Crystal, Space group, Case, Theory, Remark, Result, observed
ordered Mg0.2Zn0.8O, P3m1, -, HSE06 hybrid DFT, -, mean atomic volume 11.9 A^3/atom, -
La2PbO, R-3m, -, HSE06 hybrid DFT, -, magnetic moment per atom 0.00 μB/atom, -
Cu2ZnGeTeS3, Cm, -, r2SCAN meta-GGA, -, K_0 73 GPa, -
Ti3Sn, Cmcm, -, "r2SCAN, for the best-conducting or the mean polarisation", above a zero of ε1 at 0.37 eV that is too damped to count, first plasmon energy E_p (best-conducting or mean polarisation) 17.33 eV, -
Zr3Ge2, P4/mbm, (310) facet, r2SCAN meta-GGA, -, surface energy per unit area 1.94 J/m², -
Na4As3, Cmcm, -, r2SCAN+rVV10, -, mean atomic volume 23.7 A^3/atom, -
Ac6NpO12, R-3, -, r2SCAN meta-GGA, -, shear modulus 48 GPa; Young modulus 126 GPa, -
ordered Mg0.5Hg0.5Se, Pmn21, "temperature: 300, mass of: Hg, mass: 112.4", "Boltzmann equation in r2SCAN+rVV10, with Hg's mass set to 112.4", -, "average lattice thermal conductivity at room temperature (BTE, r2SCAN) with the atomic mass of one element changed 0.94 W/(m·K); lattice thermal conductivity along the most conductive direction at room temperature (BTE, r2SCAN, atomic mass of one element changed) 1.27 W/(m·K); κ_lat along the lowest-conductivity axis (T = 300 K, BTE, r²SCAN, mass of one atomic species changed) 0.65 W/(m·K); ratio of maximum to minimum directional lattice thermal conductivity at room temperature from the Boltzmann transport equation with r2SCAN and an altered atomic mass for one element 1.96; r2SCAN BTE isotope-pure κ_ph at room temperature, averaged over directions, with one element assigned a different mass 0.95 W/(m·K); mean relative phonon linewidth at room temperature (BTE, r2SCAN, one element's mass changed) 6.47 %", -
ZnAlAsS, Pmm2, -, DD-RSH-CAM with spin-orbit coupling, -, calculated band gap 1.80 eV, -
pyrophanite (MnTiO3), R-3, -, r2SCAN+U, -, K_0 176 GPa, bulk modulus = 170 GPa
Ag3Au5, Cmmm, (001) facet, r2SCAN meta-GGA, -, surface energy per unit area 1.04 J/m², -
MgNb2O6, Pbcn, -, HSE06 hybrid DFT, -, "lattice contribution to the a-axis thermal conductivity at room temperature (HSE06 + BTE) 4.73 W/(m·K); lattice thermal conductivity along the b axis at room temperature from the Boltzmann transport equation with HSE06 4.58 W/(m·K); κ_L along c at room temperature (HSE06, phonon BTE) 7.70 W/(m·K); phonon mean free path at 50% cumulative lattice thermal conductivity at room temperature (BTE, HSE06) 31.1 nm; average isotopically pure lattice thermal conductivity at room temperature (BTE, HSE06) 5.70 W/(m·K); four-phonon scattering fraction for heat-carrying phonons at room temperature (BTE, HSE06) 3.4 %", -
LiBeBO3, P21/c, -, PBE0, -, static k value 8.2, -
wurtzite-derived Mg2PN3, -, -, r2SCAN meta-GGA, -, "lattice thermal conductivity along the most conductive direction at room temperature (BTE, r2SCAN) 32.26 W/(m·K)", -
Mg2FeAlPO3, P4/nmm, -, "Meep, on r2SCAN", -, contrast of the reticle's dense line/space pattern 100 %; best focus (BF) difference between two pitches on the photomask 7.7 nm, -
Cu15Si4, I-43d, -, r2SCAN meta-GGA, -, ratio of the two largest principal plasma energies (smaller/larger) 1; solar absorptance of a flat surface 34 %; visible light transmittance of a film 200 nm thick 0.00 %; −ε_1/ε_2 at 555 nm 0.23; reflectance at 555 nm 55 %; ΔR between polarizations at 555 nm 0 points, -
PbSc2Se4, Pnma, -, HSE06 hybrid DFT, -, calculated band gap 1.98 eV, -
La2CoO4, P42/ncm, -, HSE06 hybrid DFT, -, calculated band gap 2.93 eV, -
ordered Cd0.8Zn0.2S, R3m, -, Boltzmann equation in r2SCAN, -, "fraction of the phonon thermal conductivity carried by interband tunneling at room temperature (r2SCAN BTE) 1.55 %; lattice thermal conductivity anisotropy ratio κ_max/κ_min at room temperature (BTE, r2SCAN) 1.12; smallest eigenvalue of the κ_L tensor at room temperature (r2SCAN-BTE) 6.96 W/(m·K); mode-averaged phonon linewidth normalized by frequency at room temperature with the r2SCAN meta-GGA 1.5 %; BTE-calculated mean phonon thermal conductivity κ_ph at room temperature using the r²SCAN functional 7.54 W/(m·K)", -
BiAlTeCl4, I-4, (112) facet, r2SCAN meta-GGA, -, surface energy per unit area 0.12 J/m², -
Hf2Ti2C3, C2/m, -, r2SCAN meta-GGA, -, mean atomic volume 13.1 A^3/atom, -
HgIn2S4, Fd-3m, -, TASK, -, "excess of the minimum direct energy gap over E_g (DFT, TASK functional) 0.24 eV", -
Ca3Ga3Al, Imm2, spin-orbit: if heavy, r2SCAN meta-GGA, -, "line resistivity at 8 nm linewidth and 300 K (square cross-section, r2SCAN with any spin-orbit coupling correction) 34.8 micro-ohm cm", -
Pr2Zr2O7 pyrochlore, -, -, r2SCANh, without LO-TO splitting, maximum zone-center phonon frequency (no LO-TO splitting) 755 1/cm, -